Relaxed structures from a DFT study of interstitial H in LiTaO3 (R3c)

They can include metastable forms and reference structures, such as a clean host or a free molecule. Learned potentials proposed many of the starting structures, and made any amorphous part.

A periodic cell (HLi16O48Ta16, charge +1), relaxed in r2SCAN with forces of up to 0.28 eV/Å left:
81
Lattice="5.1374 -8.8982 0 -5.1374 -8.8982 0 -5.1374 -2.9661 -9.201" pbc="T T T"
Li -7.682 -16.317 -9.189
Li -2.597 -16.327 -9.17
Li -5.126 -11.87 -9.169
Ta -5.131 -14.819 -8.481
Ta -7.709 -10.394 -8.47
Ta -2.561 -10.393 -8.47
Ta -5.143 -5.984 -8.528
O -4.215 -19.469 -7.453
O -4.108 -16.145 -7.527
O -6.761 -15.053 -7.507
O -1.615 -15.049 -7.504
O -4.483 -13.296 -7.525
O -6.701 -11.714 -7.512
O -1.537 -11.708 -7.508
O -4.199 -10.59 -7.501
O -7.053 -8.863 -7.507
O -1.896 -8.87 -7.509
O -4.111 -7.265 -7.536
O -4.432 -4.443 -7.533
Li -5.114 -17.73 -6.969
Li -2.566 -13.353 -6.87
Li -5.122 -8.911 -6.866
Li -7.636 -13.385 -6.844
Ta 0.07 -12.009 -6.283
Ta -2.563 -16.335 -6.189
Ta -5.139 -11.87 -6.181
Ta -2.569 -7.43 -6.192
O -3.6 -17.664 -5.236
O -3.211 -14.796 -5.213
O -6.13 -13.201 -5.22
O -0.986 -13.22 -5.246
O -3.491 -12.092 -5.219
O -5.776 -10.342 -5.209
O -3.6 -8.728 -5.24
O -0.915 -7.693 -5.218
O -6.072 -7.624 -5.199
O -3.182 -5.899 -5.217
O -3.475 -3.2 -5.219
O -0.724 -10.538 -4.997
Li -2.759 -10.35 -4.663
Li -5.114 -5.947 -4.556
Li -0.009 -5.926 -4.608
Li -2.582 -1.508 -4.597
H -1.02 -11.105 -4.2
Ta -2.572 -13.385 -3.899
Ta -5.153 -8.887 -3.875
Ta -2.549 -4.461 -3.866
Ta 0.04 -8.837 -3.843
O -1.834 -11.788 -3.01
O -1.636 -17.996 -2.893
O -1.552 -14.666 -2.913
O 0.944 -13.564 -2.909
O -4.181 -13.541 -2.89
O -4.1 -10.212 -2.946
O 1.019 -10.211 -2.907
O -1.603 -9.072 -2.878
O -4.481 -7.369 -2.915
O 0.702 -7.349 -2.896
O -1.529 -5.786 -2.919
O -1.906 -2.923 -2.918
Li -5.113 -11.844 -2.327
Li -2.562 -7.406 -2.272
Li 0.054 -11.896 -2.186
Li 2.613 -7.41 -2.222
Ta 0.011 -14.835 -1.575
Ta -2.551 -10.376 -1.597
Ta 2.569 -10.392 -1.58
Ta 0.011 -5.94 -1.56
O -3.557 -11.718 -0.658
O -1.001 -16.157 -0.622
O -0.628 -13.298 -0.623
O 1.571 -11.715 -0.623
O -0.915 -10.599 -0.618
O -3.205 -8.866 -0.609
O 1.941 -8.859 -0.604
O -0.994 -7.252 -0.599
O -3.491 -6.155 -0.594
O 1.651 -6.139 -0.594
O -0.661 -4.408 -0.614
O -0.91 -1.694 -0.609
Li -5.149 -8.905 -0.108
